DFT results

* Ag2BiAsO6 (space group C2, No. 5), +1.2% uniaxial strain along [100]: r2SCAN+SOC cell volume per atom 13.8 Å^3/atom
* HfSe (space group P-6m2, No. 187): PET-OMAD-S (machine-learned potential) cell volume per atom 18.8 Å^3/atom
* Sc4Ga7Si (space group Cm, No. 8): DFT-PBEsol cell volume per atom 17.6 Å^3/atom
* AuSn2 (space group Pnnm, No. 58): BEEF-vdW (remark: doubtful: it relaxed to a cell whose proportions differ from the given one's by over 8%) cell volume per atom 27.2 Å^3/atom [measured: AuSn2 (Pbca): volume = 23.88 Å³/atom (diffraction)]
* TiGe (space group P-6m2, No. 187): HISS cell volume per atom 21.8 Å^3/atom
* ordered MgS0.5Se0.5 (space group P-4m2, No. 115), +2.4% uniaxial strain along [001]: DFT (LDA) cell volume per atom 23.7 Å^3/atom
* SnGeO4 (space group I-4m2), -1% biaxial strain in the (001) plane: DFT-PBEsol cell volume per atom 12.1 Å^3/atom
* HgPbF6 (space group R-3, No. 148): PET-OMat-S (machine-learned potential) (remark: doubtful: it relaxed to a cell whose proportions differ from the given one's by over 8%) cell volume per atom 18.0 Å^3/atom
* YAlF6 (space group Fm-3m, No. 225): mBEEF cell volume per atom 15.7 Å^3/atom
* Ta2Pd (space group I4/mcm): DFT (r2SCAN) cell volume per atom 17.3 Å^3/atom
* Li2MgGeSe2S2 (space group C2, No. 5): r2SCAN+SOC cell volume per atom 22.6 Å^3/atom
* Cd3Hg2S4Se (space group R3m, No. 160): SG4 cell volume per atom 25.7 Å^3/atom
* Sr2MgZn (space group R3m): DFT (r2SCAN) cell volume per atom 38.7 Å^3/atom
* TaNbZnNi (space group P4mm): OFR2 cell volume per atom 14.8 Å^3/atom
* ordered Ta0.5Nb0.5W3 (space group Cmmm, No. 65): PET-OMat-S (machine-learned potential) cell volume per atom 16.6 Å^3/atom
* Cd6S5Se (space group C222, No. 21): PET-OMat-S+D3(BJ) (machine-learned potential) cell volume per atom 25.7 Å^3/atom
* SbSO (space group I4/mmm): DFT (LDA) cell volume per atom 16.9 Å^3/atom
* ordered BaSe0.5Te0.5 (space group P4/mmm, No. 123): revPBE0 cell volume per atom 41.2 Å^3/atom
* NiCuIn (space group F-43m, No. 216): DFT-PBEsol cell volume per atom 16.0 Å^3/atom
* Ca6HfO8 (space group Fm-3m): PET-OMat-S (machine-learned potential) cell volume per atom 14.8 Å^3/atom
* osmium monoboride (OsB) (space group I41md, No. 109): r2SCAN+D3(BJ)-ATM cell volume per atom 10.3 Å^3/atom
* AuGaSe2 (space group C2/m, No. 12): rMS-RPBEl cell volume per atom 24.3 Å^3/atom
* Al3B2As5 (space group Imm2, No. 44): hybrid DFT (HSE06) cell volume per atom 18.9 Å^3/atom
* SrPt2ZnCd (space group I-4m2, No. 119): DFT-PBEsol cell volume per atom 20.7 Å^3/atom